Computed values

crystal  space group  system  observed  method  remark  result
monoclinic ordered Sr₁.₅Ca₁.₅Ga₂As₄  C2  -  -  PBEsol  -  v_L (polycrystal) 4.268 km s⁻¹; transverse elastic wave velocity in the polycrystal 2.408 km s⁻¹; Debye temperature Θ_D from the average sound velocity 272.6 K
4H-Ge  P63/mmc  -  -  HSE12s  -  computed band gap 0.60 eV
orthorhombic AlZnAuTi  Pmmm  -  -  HSE06  -  transverse elastic wave velocity in the polycrystal 2.627 km s⁻¹; Debye temperature Θ_D from the average sound velocity 348.7 K
trigonal B₃N₂As  P3m1  -  -  GFN1-xTB (tight binding)  -  average volume per atom 8.4 Å^3/atom
monoclinic NiZrHfS₄  Cm  -1% biaxial strain in the (001) plane  -  PBEsol  without LO-TO splitting  maximum zone-center phonon frequency (no LO-TO splitting) 393 cm-1
CaPdNiP2  I-4m2  -  -  PET-OMat-S (machine-learned potential)  without LO-TO splitting  maximum zone-center phonon frequency (no LO-TO splitting) 380 cm-1
tetragonal La₂AsTe  P4/mmm  -  -  MS1  -  D(E) averaged from about 0.2 eV below to about 0.2 eV above E_F 0.390 states/eV per atom; average Fermi velocity 6.878 10⁵ m/s
rhombohedral PdSrBaSi  R3m  -  -  PBEsol  doubtful  average Fermi velocity 2.822 10⁵ m/s
rhombohedral IrNaS₂  R3̄m  -  -  HSE06  -  unit cell dimension a 3.630 Å; c-axis length 18.66 Å; calculated density 6.536 g/cm³; average nearest-neighbor distance ⟨d_NN⟩ 2.511 Å; average nearest-neighbor distance around S (CN = 3) 2.392 Å
Y3PdAl5  P-62m  -  -  PBEsol  -  elastic stiffness c33 151.4 GPa; elastic stiffness c44 85.26 GPa; ν_H 0.217; v_L (polycrystal) 6.098 km s⁻¹; transverse elastic wave velocity in the polycrystal 3.667 km s⁻¹; Debye temperature Θ_D from the average sound velocity 443.7 K
monoclinic InScSe₂O₆F₂  Pm  -  -  r2SCAN  -  static ε_r 8.8
RbLi5H4At2  C222  -  -  PBEsol  -  computed band gap 2.82 eV
zinc-blende gallium arsenide  F4̄3m  -  volume = 22.59 Å³/atom (diffraction)  N12-SX  -  average volume per atom 23.1 Å^3/atom
orthorhombic ordered AgAuTe₀.₅Se₀.₅  Cmm2  -  -  vdW-DF3-opt1  -  average volume per atom 24.9 Å^3/atom
monoclinic ScTaO₄ (scandium tantalate)  C2/c  -1.2% biaxial strain in the (001) plane  -  PBEsol  -  computed direct gap E_g,dir 3.833 eV
monoclinic ThAg₂K₂S₄  C2/m  -  -  PBEsol  -  bulk modulus B_0 38 GPa
monoclinic ordered Cd₀.₂₅Zn₀.₅Hg₀.₂₅Se₀.₂₅Te₀.₇₅  Cm  +1% biaxial strain in the (001) plane  -  PBEsol  -  elastic strain energy 0.927 meV atom⁻¹; mean in-plane stress (negative in compression) 0.500 GPa
InAl4Sb4P  Cm  -  -  PBEsol+D3(BJ)  -  average volume per atom 27.6 Å^3/atom
cubic Rb₂SBr₆  Fm3̄m  -  -  r2SCAN  -  formation energy per atom -1.05 eV per atom
trigonal In₂V₃ZrC₂  P3m1  -  -  r2SCAN  -  bulk resistivity at room temperature 76.4 μΩ·cm
monoclinic ScLa₃Se₄O₄  C2  -  -  HSE06  doubtful: the cell and its end members may not have kept one structure  enthalpy of mixing ΔH_mix from the Cmce end members ScSeO and LaSeO 25.45 meV atom⁻¹
tetragonal AlAu₂Mg  P4/mmm  -  -  LDA  -  formation energy per atom -0.52 eV per atom
rhombohedral ordered CdS₀.₂Te₀.₈  R3m  -1.6% uniaxial strain along [1-100]  -  HSE06  without LO-TO splitting  maximum zone-center phonon frequency (no LO-TO splitting) 269 cm-1
NiAl2  P-62m  -  -  PBEsol  -  formation energy per atom -0.45 eV per atom
orthorhombic B₂S₃ (boron sulfide)  Cmc2₁  -  -  r2SCAN+D3(BJ)  without LO-TO splitting  maximum zone-center phonon frequency (no LO-TO splitting) 726 cm-1
trigonal Hg₄Mg₂Se₅Te  P3m1  -  -  PBEsol  -  isotropic shear modulus μ (Hill approximation) 13.11 GPa; Young's modulus (Voigt–Reuss–Hill average) 35.99 GPa; elastic stiffness c11 66.99 GPa; elastic stiffness c12 42.12 GPa; elastic stiffness c13 33.25 GPa; elastic stiffness c33 72.02 GPa
tetragonal ZnZr₂Al₂  I4/mmm  -  -  PET-MAD-S 1.6 (machine-learned potential)  without LO-TO splitting  maximum zone-center phonon frequency (no LO-TO splitting) 321 cm-1
tetragonal RhZrHf₂  P4/mmm  +0.8% uniaxial strain along [110]  -  r2SCAN  -  unit cell dimension a 3.286 Å; c-axis length 7.336 Å; calculated density 11.55 g/cm³; average nearest-neighbor distance ⟨d_NN⟩ 2.881 Å; shortest Zr nearest-neighbour distance 3.104 Å; maximum first-shell bond length around zirconium 3.668 Å
tetragonal BaLi₂S₂  I4/mmm  -  -  PBEsol+D3(BJ)  -  formation energy per atom -1.80 eV per atom
KInO2  R3m  -  -  r2SCAN  -  average volume per atom 14.6 Å^3/atom
hexagonal CaRbCO₃F  P6̄m2  on the lattice of RbSrCO3F  -  HSE06+BSE  -  binding energy E_bind of the lowest momentum-direct exciton 1.895 eV; refractive index at λ = 589 nm from the Bethe–Salpeter equation 1.634
CoNiAgCu  Pmm2  -  -  PBEsol  -  average volume per atom 12.3 Å^3/atom